First-principles data

Crystal, Space group, System, Theory, Remark, Calculated energy gap [eV], expt.
SrHfO3, "Cmcm, #63", "(001)-plane biaxial strain: +2%, cell clamped out of plane", HSE06, -, 5.56, "unstrained SrHfO3 (cubic perovskite, Pm-3m): band gap = 6.1 eV"
CdMnTe2, Pmm2, -, PBEsol+DMFT, not the ground state, 1.36, "CdMnTe2 (alloy, F-43m): band gap = 2.2 eV (293 K, optical absorption edge)"
Mo8Pd, "I4/mmm, #139", -, BLYP, -, 0.00, -
ordered Mg0.2Hg0.8Se0.4Te0.6, "I-4m2, #119", -, HISS, -, 0.72, -